Simulation summary

DFT (PBE) predicts that the 1H-CaAlSi (112̄0) surface in P6̄m2 (16.8 Å thick film) has an electron work function of 4.12 eV.
DFT (PBEsol) predicts that rhombohedral ScAlInGaO₆ in R3 has a Debye temperature from elastic constants of 610.2 K.
PBE0 predicts that tetragonal ordered RbBr₀.₅I₀.₅ in P4/mmm has a calculated largest energy gap near the Fermi level of 5.841 eV and a calculated E_LUMO − E_HOMO of 5.841 eV.
PET-MAD-S 1.6 (machine-learned potential) gives Ag_Mg× in tetragonal MgAgSb in I4̄m2 (+1.2% biaxial (001) strain, 24-atom supercell, elemental reference states) a defect formation energy of 1.07 eV.
HSE06@PBE predicts that the orthorhombic HfSiO₄ (010) surface in Cmmm (13.0 Å thick film) has an IP of 8.54 eV.
r2SCAN+rVV10 gives Ag_Mn in monoclinic MnBr₂ in C2/m (1/12 substitution) a unit cell dimension a of 6.606 Å, a cell parameter along the b axis of 3.853 Å, a c-axis length of 6.574 Å, an average distance from the dopant site to its 6 nearest neighbors of 2.800 Å and an atomic volume change ΔΩ/Ω_0 of -0.406 %.
DFT (PBE) gives F_S in a sheet of SnSSe (14.3% F-doped) (remark: doubtful) an electron work function of 5.25 eV.
DFT (r2SCAN) predicts that V_Tl× in a sheet of Tl₂O (cell size N_atoms = 36) has a thickness d from the bottommost to the topmost atom of 3.182 Å, a mean outward relaxation of the nearest neighbours around the defect of 0.222 Å and a largest atomic shift in the host crystal of 0.224 Å.
DFT (PBEsol) gives the rhombohedral ordered Cd₀.₂Hg₀.₈Te (112̄0) surface in R3m (4.6 Å thick film) a calculated smallest valence-to-conduction band gap at the same k-point of 1.388 eV. Experiment gives bulk Cd0.2Hg0.8Te (alloy, F-43m) a band gap of 0.15 eV (295 K, standard empirical value).
r2SCAN+D3(BJ) predicts that a sheet of SnF4 in I4/mmm (2 layers) has an IP of 11.32 eV.
MACE-MPA-0 (machine-learned potential) predicts that Ni_Fe in cubic Fe in Fm3̄m (1/27 substitution) has a substitutional energy of 0.06 eV.
HSE06@PBE predicts that the orthorhombic CdAs (001) surface in Pbca (12.2 Å thick film) has an electron affinity (EA) of 4.00 eV.
DFT (PBEsol) gives the trigonal ZrSiC₂ (112̄0) surface in P3m1 (6.6 Å thick film) (remark: doubtful: the cells may differ in a second way, such as a distortion that only some of them made, so their differences needn't come from the stated change) an IP of 3.71 eV.
hybrid DFT (HSE06) predicts that the (11-20) surface of InGaAlAs3 in P3m1 (8.3 Å film) has an IP of 5.52 eV.
DFT-LDA predicts that the monoclinic W₂MoSi₆ (100) surface in C2/m (5.9 Å thick film) (remark: doubtful: it includes the strain energy of another functional's geometry) has a γ_surf of 2.92 J/m2.
DFT-LDA predicts that Pd2Pt2Si3Ge in Pm has a volume of 14.9 Å³ per atom.
DFT (PBE) gives the hexagonal Sr₃CrN₃ (0001) surface in P6₃/m (10.5 Å thick film) (remark: doubtful) an electron affinity (EA) of 2.26 eV.
DFT (PBE) predicts that vacancy-ordered double perovskite Cs₂SnI₆ has an E_f of -1.06 eV per atom.
LAK gives Hᵢ× in RuB2-type OsB₂ (cell size N_atoms = 24) a near-Fermi-level density of states (DOS, window half-width ≈ 0.4 eV) of 0.203 states/eV per atom.
RPBE predicts that L10 FePd in P4/mmm has a near-Fermi-level density of states (DOS, window half-width ≈ 0.2 eV) of 0.612 states/eV per atom, a mean Fermi velocity ⟨v_F⟩ of 4.850 10⁵ m/s, a spin polarisation near the Fermi level of -57.23 % and a maximum local spin moment of 2.887 μB. Experiment gives it an ordered moment of 3.01 μB (for Fe, extrapolated from room temperature to 0 K, by neutron diffraction).
DFT-LDA gives W_Ta (site 2 of 2) in monoclinic LaYTa₂O₈ in P2 (1/4 substitution) a unit cell dimension a of 5.168 Å, a cell parameter along the b axis of 5.512 Å, a c-axis length of 5.318 Å, an average distance from the dopant site to its 6 nearest neighbors of 1.996 Å and an atomic volume change ΔΩ/Ω_0 of -0.125 %.
DFT (PBEsol) gives Bᵢ× in orthorhombic MgAl₂ in Cmmm (cell size N_atoms = 36) a near-Fermi-level density of states (DOS, window half-width ≈ 0.4 eV) of 0.385 states/eV per atom.
MACE-MPA-0 (machine-learned potential) predicts that tetragonal Ba₂SnTiO₆ in P4/mmm has a Hill shear modulus of 90.48 GPa, a Young's modulus (Voigt–Reuss–Hill average) of 224.9 GPa, a single-crystal elastic constant C11 of 274.4 GPa, a single-crystal elastic constant C12 of 76.14 GPa, a single-crystal elastic constant C13 of 90.51 GPa and a single-crystal elastic constant C33 of 249.5 GPa.
PET-MAD-S 1.6 (machine-learned potential) predicts that Sc_Y in C15 YIr₂ (1/8 substitution) has a substitutional energy of 0.17 eV.